formula  space group  system  theory  remark  result  lab value
MgPb7Se8  C2/m  Sb substituting for Se (site 4 of 4), 6.25% Sb  MS-PBEl  -  calculated widest gap near the Fermi level 0.476 eV; calculated gap between filled and empty levels 0.000 eV  -
Cd1 Cu2 S3 Se1 Sn1  Cm  neutral S interstitial, 32-atom host supercell  HISS  -  calculated widest gap near the Fermi level 1.412 eV; calculated gap between filled and empty levels 1.412 eV  -
Mg1 Na4 Se6 Si2  C2  neutral Se-on-Na antisite defect (site 1 of 4), 26-atom host supercell  PBEsol  doubtful: the moment doesn't fit the electron count, so bands are partly filled on this k-mesh  calculated widest gap near the Fermi level 1.050 eV; calculated gap between filled and empty levels 0.000 eV  undoped Mg1 Na4 Se6 Si2 (C2): band gap 2.85 eV (UV-vis-NIR diffuse reflectance)
Cd2 Hg1 Se1 Te2  Cmc2$_{1}$  substitutional Cl impurity at the Se site, on 1 of 6 sublattice sites  HSE06  -  calculated widest gap near the Fermi level 0.982 eV; calculated gap between filled and empty levels 0.000 eV  -
Au1 Cl4 K5  C2/m  substitutional Sr impurity at the K site (next to 6 Cl), on 1 of 25 sublattice sites  PBEsol+D3  -  calculated widest gap near the Fermi level 3.131 eV; calculated gap between filled and empty levels 0.000 eV  -
Co1 Cu1 Ni1 O4  Imma  -  PBE0  doubtful: a missing or small moment may come from starting with too little spin, or none  calculated widest gap near the Fermi level 1.415 eV; calculated gap between filled and empty levels 1.415 eV  -
ordered inverse spinel zinc orthotitanate  -  substitutional P impurity at the Zn site (4-fold site), on 1 of 8 sublattice sites  GW (G₀W₀@r2SCAN)  doubtful  calculated widest gap near the Fermi level 1.869 eV  undoped Zn2TiO4 (cubic inverse spinel, Fd-3m): optical gap 3.44 eV (direct Tauc plot, phase assigned within multiphase powder, diffuse reflectance Tauc plot)
yttrium disilicate  P2$_{1}$/m  substitutional Se impurity at the O site (site 5 of 5), on 1 of 28 sublattice sites  RS-DDH  -  calculated widest gap near the Fermi level 7.190 eV; calculated gap between filled and empty levels 7.190 eV  -
ordered Mg$_{0.125}$Zn$_{0.875}$O  C2  -  ωB97X  -  calculated widest gap near the Fermi level 7.651 eV; calculated gap between filled and empty levels 7.651 eV  -
3R-silver gallium oxide  -  substitutional Ge impurity at the O site, on 1 of 14 sublattice sites  LDA  -  calculated widest gap near the Fermi level 0.295 eV; calculated gap between filled and empty levels 0.000 eV  undoped AgGaO2 (R-3m): optical gap 2.38 eV (optical onset)
Pb4 Se4 Sn1 Te1  Cm  substitutional Al impurity at the Pb site (site 2 of 4), on 1 of 12 sublattice sites  HSE06  -  calculated widest gap near the Fermi level 0.747 eV; calculated gap between filled and empty levels 0.000 eV  undoped Pb4 Se4 Sn1 Te1 (alloy, Fm-3m): band gap 0.14 eV (300 K, handbook value)
stishovite (silica)  P4$_{2}$/mnm  substitutional Na impurity at the Si site, 6.25% Na doping  HSE06  -  calculated widest gap near the Fermi level 6.259 eV; net spin moment of the cell 2.999 μB; largest spin moment on one atom 0.332 μB  undoped SiO2 (P42/mnm): optical gap 8.75 eV (single crystal, 290 K, optical absorption threshold)
Ca1 Lu2 O4  Fd$\bar{3}$m  neutral Ca-on-Lu antisite defect, 28-atom host supercell  HSE06  -  calculated widest gap near the Fermi level 5.065 eV; calculated gap between filled and empty levels 0.000 eV; net spin moment of the cell 1 μB; largest spin moment on one atom 0.146 μB  -
famatinite-type InGa3P4  I-42m  neutral In vacancy, 32-atom cell  PBEsol  -  calculated widest gap near the Fermi level 1.143 eV; calculated gap between filled and empty levels 0.000 eV  -
Al4 Ga2 In1 P7  Imm2  neutral missing P atom (site 6 of 7), 28-atom host supercell  N12  -  calculated widest gap near the Fermi level 0.762 eV; calculated gap between filled and empty levels 0.000 eV  -
Ba2LaTaO6  C2/m  Cl substituting for O (4-fold site), 1 in 24  HSE06  -  calculated widest gap near the Fermi level 4.899 eV; calculated gap between filled and empty levels 0.000 eV  -
F6 Fe1 Ga1 Rb1  P312  neutral Rb interstitial, 27-atom host supercell  r2SCAN  -  calculated widest gap near the Fermi level 1.840 eV; calculated gap between filled and empty levels 0.000 eV  -
magnesium telluride  Imm2  substitutional As impurity at the Te site, +0.5% (110) epitaxial strain, dopant fraction 1/16  HSE06  -  calculated widest gap near the Fermi level 2.454 eV; largest spin moment on one atom 0.257 μB  undoped MgTe (F-43m): band gap 3.6 eV
F6 Mn1 Rb2 V1  Fm$\bar{3}$m  neutral missing Rb atom, 30-atom host supercell  DD-r2SCANH  -  calculated widest gap near the Fermi level 3.469 eV; calculated gap between filled and empty levels 0.000 eV; net spin moment of the cell 7 μB; largest spin moment on one atom 4.682 μB  -
beta-silver aluminate  -  -  HSE06  -  calculated widest gap near the Fermi level 2.386 eV; calculated gap between filled and empty levels 2.386 eV  band gap 2.95 eV (powder)
chalcopyrite cadmium tin arsenide  I$\bar{4}$2d  -  HSE06  -  calculated widest gap near the Fermi level 0.209 eV; calculated gap between filled and empty levels 0.209 eV  band gap 0.26 eV (chalcopyrite, 298 K)
ordered Cd$_{0.5}$Zn$_{0.5}$Te  P3m1  -  HSE06  -  calculated widest gap near the Fermi level 1.615 eV; calculated gap between filled and empty levels 1.615 eV  -
B1 F5 Zn1  C2/c  substitutional Ga impurity at the Zn site, on 1 of 4 sublattice sites  HSE06  -  calculated widest gap near the Fermi level 4.364 eV; calculated gap between filled and empty levels 1.758 eV; net spin moment of the cell 1 μB; largest spin moment on one atom 0.297 μB  -
YZnSbO  P4/nmm  -  r2SCAN  -  calculated widest gap near the Fermi level 0.470 eV; calculated gap between filled and empty levels 0.470 eV  -
hafnium trisulfide  P2$_{1}$/m  -  HSE06+D3(BJ)  -  calculated widest gap near the Fermi level 1.966 eV; calculated gap between filled and empty levels 1.966 eV  band gap 2.45 eV (monoclinic P2_1/m, single crystal, UV-VIS absorption)
magnesium orthovanadate  Cmce  substitutional Na impurity at the Mg site (site 2 of 2), on 1 of 6 sublattice sites  LDA  -  calculated widest gap near the Fermi level 3.122 eV; calculated gap between filled and empty levels 0.000 eV  undoped Mg3V2O8 (Cmce): optical gap 3.85 eV (fundamental absorption boundary, optical absorption)
I1 S17 Se36  C2  -  BEEF-vdW  -  calculated widest gap near the Fermi level 0.662 eV; calculated gap between filled and empty levels 0.129 eV  -
Au1 I1 N2 Sr4  R$\bar{3}$m  -  PBEsol  -  calculated widest gap near the Fermi level 0.709 eV; calculated gap between filled and empty levels 0.709 eV  -
Bi2S3  P-1  -  DD-RSH-CAM  -  calculated widest gap near the Fermi level 1.121 eV; calculated gap between filled and empty levels 1.121 eV  Bi2S3 (Pnma): band gap 1.26 eV (powder, 295 K, diffuse reflectance)
As1 Cu1 Na1 Rb1  P2$_{1}$/m  neutral Xe interstitial, 32-atom host supercell  HSE06  -  calculated widest gap near the Fermi level 1.324 eV; calculated gap between filled and empty levels 1.324 eV  -
K3Ir2O6  R-3  neutral Ir vacancy (site 2 of 3), 44-atom cell  TM  doubtful: the run may have ended in a false, metastable or unconverged electronic or spin state  calculated widest gap near the Fermi level 0.206 eV; calculated gap between filled and empty levels 0.000 eV  -
Cd3 Hg1 Te7 Zn3  R3m  substitutional vanadium impurity at the Zn site (site 1 of 3), on 1 of 9 sublattice sites  HSE06  -  calculated widest gap near the Fermi level 0.952 eV; calculated gap between filled and empty levels 0.952 eV; net spin moment of the cell 3 μB; largest spin moment on one atom 2.705 μB  -